bcc elemental iron (Im-3m) by DFT (PBEsol) → cell volume per atom 10.8 Å³/atom; vs expt.: volume 11.64 Å³/atom (10 K, diffraction)
HfNbO4 (Pmmn) by PET-OMat-S (machine-learned potential) → cell volume per atom 11.1 Å³/atom
spinel CdAl2S4 (Fd-3m) by DFT (LDA) → cell volume per atom 18.8 Å³/atom; vs expt.: CdAl2S4 (I-4): volume 22.82 Å³/atom (diffraction)
tetragonal Cu4HfScSi8Zr2 (I4mm) by PET-MAD-S 1.6 (machine-learned potential) → cell volume per atom 15.4 Å³/atom
wurtzite boron monophosphide (P6_3mc) by DFT (LDA) → cell volume per atom 11.3 Å³/atom; vs expt.: BP (F-43m): volume 11.68 Å³/atom (diffraction)
rhombohedral Li2NbO6Ta (R3) by DFT (PBE) → cell volume per atom 10.9 Å³/atom
monoclinic Ge2Sb2SeTe4 (Cm) by DFT (PBEsol) → cell volume per atom 28.9 Å³/atom
tetragonal germanium(IV) oxide (P4_32_12) by DFT (PBEsol) → cell volume per atom 14.9 Å³/atom; vs expt.: GeO2 (P42/mnm): volume 9.26 Å³/atom (diffraction)
monoclinic ordered NbBr3.5Cl0.5 (Cm) by r²SCAN+D3(BJ)-ATM → cell volume per atom 28.9 Å³/atom
tetragonal LiNSr (P4_2/mmc) by PET-OMat-S (machine-learned potential) → cell volume per atom 18.4 Å³/atom
cubic O6Sr2TaTi (Fm-3m) by DFT (PBE) → cell volume per atom 12.9 Å³/atom
cubic hafnium(IV) silicate (F-43m) by DFT (PBE) → cell volume per atom 23.8 Å³/atom; vs expt.: HfSiO4 (I41/amd): volume 10.73 Å³/atom (diffraction)
rhombohedral HgSeTeZn (R3m) by CHGNet 0.3.0 (machine-learned potential) (remark: doubtful: it relaxed to a cell whose proportions differ from the given one's by over 8%) → cell volume per atom 29.1 Å³/atom
rhombohedral GaO3Sc (R3c) by SevenNet-0 (machine-learned potential) → cell volume per atom 11.0 Å³/atom
orthorhombic Ge3Pd3TaTi2 (Amm2) by DFT (PBE) → cell volume per atom 16.0 Å³/atom
trigonal ordered Al0.75Ga0.25As (P3m1) by MACE-MPA-0 (machine-learned potential) → cell volume per atom 23.6 Å³/atom